Computed values

Zr2Ni3Si4 in P-3m1 was studied in OFR2, where its ΔEf equals -0.43 eV/atom.
Within DFT-r2SCAN, Sr3HfMn2O9 in P-3m1 is found to have an atomic volume of 11.8 Å³/atom.
GdPdGe in P-62m was studied in DFT-r2SCAN, where its atomic volume equals 19.8 Å³/atom.
Within PET-OMat-S (machine-learned potential), Li3Mg in Fm-3m (same cell size and shape as Li3Tl) is found to have a B0 of 23 GPa.
YScAu2Sn2 in P3m1 was studied in PET-MAD-S 1.6 (machine-learned potential), where its frequency of the lowest Γ-point optical mode (negative values denote imaginary frequencies) equals 61.55 cm^-1.
MnCo2Pt9 in P4/mmm was studied in DFT-PBEsol, where its ΔEf equals -0.13 eV/atom.
CaAl2S4 in I4/m was studied in DFT-PBEsol, where its B0 equals 24 GPa.
Within PET-MAD-S 1.6 (machine-learned potential), V3ZnN2 in P6_3/mmc (remark: without LO-TO splitting) is found to have a highest phonon wavenumber at q = 0 (without LO–TO splitting) of 565 cm^-1.
Pt3Ge in I4/mcm (pressurized to 9 GPa) was studied in DFT-r2SCAN, where its lattice parameter along the a axis equals 5.460 angstrom, its unit-cell edge length c equals 7.920 angstrom, its mass per unit volume equals 18.51 g/cm^3, its average nearest-neighbour interatomic distance equals 2.543 angstrom, its shortest Ge–neighbor distance in the first coordination shell equals 2.481 angstrom and its longest Ge–X distance (X = first-shell neighbor) equals 3.085 angstrom.
TiMoReS6 in P3m1 (at 4 GPa) was studied in DFT-HSE06, where its calculated energy band gap equals 0.00 eV.
Within SevenNet-l3i5 (machine-learned potential), Si4Ge3Sn in Pmm2 (+4.5% biaxial strain in the (010) plane) is found to have an energy relative to the unstrained structure of 31.38 meV atom⁻¹ and a mean in-plane stress σ∥ (positive = tensile) of 4.503 GPa.
Within DFT-HSE06, ordered Al0.5In0.5S in R3m is found to have a ΔEf of -0.82 eV/atom.
Within EV93, ZrS3 in Cmcm (uniaxially strained by +1% along [001]) is found to have a hole effective mass mh* harmonically averaged over directions of 1.199 m_0. As measured, unstrained ZrS3 (P21/m) has a hole mass of 0.49 m_e (along a, nano-ARPES).
MgCdZnS3 in P6_3mc was studied in HSE12, where its calculated energy band gap equals 3.23 eV.
Within MACE-MPA-0 (machine-learned potential), Nb2WCo5 in Imm2 is found to have an atomic volume of 13.0 Å³/atom.
Mg5Cd in Amm2 (same cell size and shape as Mg5In) was studied in WC, where its density of states within about 0.2 eV of the Fermi energy equals 0.372 states/eV per atom.
V4N3 in R-3m was studied in DFT-r2SCAN, where its density of states within about 0.2 eV of the Fermi energy equals 0.692 states/eV per atom.
Ca4GeTe2S3 in C2 (uniaxially strained by -2.4% along [100], zero transverse strain) was studied in TASK, where its calculated lowest direct band-gap energy E_dir equals 2.853 eV.
Within DFT (LDA), Tl2Ga2S3Se in R3m (remark: doubtful: it includes the strain energy of another functional's geometry) is found to have a ΔEf of -0.42 eV/atom.
Cd5Hg2Te7 in R3m was studied in MACE-MPA-0 (machine-learned potential), where its atomic volume equals 36.9 Å³/atom.
Within optPBE-vdW, Ba4BiO6 in R-3c is found to have a density of states within about 0.4 eV of the Fermi energy of 0.236 states/eV per atom.
Within DFT-PBEsol, Nb10PdPt in C2/m is found to have a calculated energy band gap of 0.00 eV.
NbMoAuAl5 in Pmm2 was studied in DFT (LDA), where its atomic volume equals 15.1 Å³/atom.
GdAu2Si2 in P4/nmm was studied in DFT-PBEsol, where its atomic volume equals 18.4 Å³/atom. In the lab, GdAu2Si2 (I4/mmm) shows a volume of 18.30 Å³/atom (diffraction).